Calculated properties

AlIn6Sb7 (space group R3m), uniaxial strain ε = +1.5% along [1-100] by r2SCAN -> total energy per atom referenced to zero strain 1.509 meV atom⁻¹, uniaxial stress (tension positive) 0.945 GPa
Au2Ag3Pd5Mg2 (space group Cm), at a pressure of 5 GPa by LAK -> DOS near E_F (about ±0.4 eV) 0.310 states/eV per atom
VMgSbO6 (space group Cm) by mBJ (remark: doubtful) -> conduction-band effective mass 4.91 mₑ
BaNi3 (space group R-3m), -3% biaxial strain in the (0001) plane by r2SCAN -> strain component in the direction normal to (0001) 1.172 %
C8H12 (space group C2/c), at a pressure of 4 GPa by r2SCAN+D3(BJ) (remark: without LO-TO splitting) -> highest phonon wavenumber at q = 0 (without LO–TO splitting) 3270 1/cm
Pt3CoSr2Si4 (space group P-4m2) by WC -> enthalpy of formation -0.87 eV atom⁻¹
Sn2FeMgO6 (space group R3) by PBEsol -> enthalpy of formation -1.73 eV atom⁻¹
Sr3WO6 (space group C2/m) by evGW@r2SCAN -> computed minimum direct energy gap 5.689 eV, median of the energy distribution of optical transitions 10.89 eV
Ga3AgFe2 (space group P4/mmm), AFM, alternating (100) planes by PBEsol+SOC -> DOS near E_F (about ±0.4 eV) 0.850 states/eV per atom, maximum local spin moment 0.482 μB, maximum absolute local orbital moment 0.040 μB, relative energy vs. the run started from ferromagnetic order 5.86 meV per Fe atom
Sr3CaO4 (space group Cmmm) by PBE0 -> computed minimum direct energy gap 5.536 eV
Hf3Y4 (space group I4/mmm) by optB88-vdW (remark: doubtful: the average over energy may be far from the value at the Fermi level itself, and can even change the other way) -> DOS near E_F (about ±0.2 eV) 1.625 states/eV per atom
RbTlIn2ICl3 (space group Pm) by HSE06 -> computed minimum direct energy gap 2.760 eV
NbAg4 (space group I4/m) by PBEsol -> enthalpy of formation 0.27 eV atom⁻¹
Cs3KO8 (space group C2) by PBEsol -> ⟨d⟩ from the K site to its 10 NNs 2.829 Å
Au2Rb5KBr4 (space group C2/m) by r2SCAN -> Debye temperature (elastic) 124.5 K
AuCo4Tb (space group F-43m) by PBEsol+SOC -> DOS near E_F (about ±0.2 eV) 2.003 states/eV per atom, maximum local spin moment 5.714 μB, maximum absolute local orbital moment 1.250 μB
La2Cs2TeSe3 (space group P3m1) by optPBE-vdW (remark: without LO-TO splitting) -> highest phonon wavenumber at q = 0 (without LO–TO splitting) 174 1/cm
ZnCsP (space group P-6m2), -2.4% [1-100] uniaxial strain, lateral dimensions fixed by HSE06 -> computed band gap 1.36 eV
SnZrTe10 (space group Amm2), at a pressure of 8 GPa by r2SCAN+rVV10 -> d_max from Te to its first coordination shell 3.845 Å, volume change -19.43 %
Al2Ga2B3As7 (space group R3m), +3% (0001) biaxial strain by PET-OMAD-S (machine-learned potential) -> total energy per atom referenced to zero strain 17.41 meV atom⁻¹, average in-plane stress (σ_xx + σ_yy)/2 (tensile > 0) 4.786 GPa
Ni2Ru5Si2Ge2 (space group P3m1), at the lattice parameters of Co5Ni2Si2Ge2 by PBEsol -> DOS near E_F (about ±0.4 eV) 0.646 states/eV per atom
C4H10 (space group P21/c), -1.2% (001) biaxial strain by HSE06+D3 (remark: doubtful: two programs disagree under rVV10) -> a 5.562 Å, unit-cell parameter b 5.056 Å, c-axis lattice parameter 7.827 Å; vs experimental value: C4H10 (P21/c): a = 5.708, b = 5.174, c = 7.87 Å (65 K, neutron powder diffraction, on the paper's own axes)
Hf4TiTa (space group Amm2) by LDA (remark: doubtful: it includes the strain energy of another functional's geometry) -> enthalpy of formation 0.17 eV atom⁻¹
PtSn2S3Se3 (space group P3m1), +1.6% (0001) biaxial strain by r2SCAN+D3(BJ) -> computed minimum direct energy gap 1.421 eV
CdPtSr2 (space group R3m) by PET-MAD-S 1.6 (machine-learned potential) -> volume per atom 36.4 A^3/atom
BaCaIr3Rh (space group R-3m) by PET-MAD-S 1.6 (machine-learned potential) -> enthalpy of formation -0.29 eV atom⁻¹
AuSbSn (space group R-3m), at the lattice parameters of CuSbSn by AM05 -> DOS near E_F (about ±0.2 eV) 0.261 states/eV per atom
Ge6PbTe8 (space group R-3) by MVS -> DOS near E_F (about ±0.4 eV) 0.307 states/eV per atom
Al2Ga4AsSb5 (space group C2) by TASK -> orientationally averaged effective hole mass (harmonic average) 0.168 mₑ
LiAu6Fe2 (space group C2/m), at the lattice parameters of Fe2Au6Cu by r2SCAN+SOC -> magnetization M 0.75 μB per atom
ZnCdPb2Se4 (space group Pmmm) by vdW-DF2 -> volume per atom 29.0 A^3/atom
BiInBa2O6 (space group P4/mmm), P4/mmm ordering, 67% unlike pairs by LDA (remark: doubtful: it includes the strain energy of another functional's geometry) -> energy relative to the Fm-3m ordering 16.16 meV atom⁻¹